Calculations on intermetallic TiMo5CuAg in Pmm2, #25 with PBEsol yield a volume per atom of 15.0 Å^3/atom.

With HSE06, we obtain for CuBO2 in C2/m, #12 a volume per atom of 11.5 Å^3/atom.

Calculations on intermetallic VNi in P2_1/m, #11 with OFR2 yield a volume per atom of 11.5 Å^3/atom.

With LDA, we obtain for NaCl (sodium chloride) a volume per atom of 20.3 Å^3/atom. Experimentally, NaCl (Fm-3m) has a volume of 22.43 Å³/atom (298 K, diffraction).

With HSE12s, we obtain for full-Heusler AlCo2Mn (remark: doubtful) a volume per atom of 14.2 Å^3/atom.

Calculations on AgAuIn2S4 (silver gold indium sulfide) in I-4, #82 with LDA yield a volume per atom of 23.3 Å^3/atom.

With HSEsol, we obtain for intermetallic Pt5Sn in P-1, #2 a volume per atom of 15.5 Å^3/atom.

With BEEF-vdW, we obtain for LaAsO4 in I41/a a volume per atom of 13.8 Å^3/atom.

Calculations on KBaTa2O6 (potassium barium tantalum oxide) in Fm-3m, #225 with r²SCAN yield a volume per atom of 13.2 Å^3/atom.

Calculations on intermetallic ZnScIrPt in F-43m, #216 with PET-MAD-S 1.6 (machine-learned potential) yield a volume per atom of 15.3 Å^3/atom.

Calculations on Hf2AlN (hafnium aluminum nitride) in C2/m, #12 with HSE06 yield a volume per atom of 15.7 Å^3/atom.

Calculations on intermetallic Hf2TiPt9 in P-3m1, #164 with HSE06 yield a volume per atom of 15.7 Å^3/atom.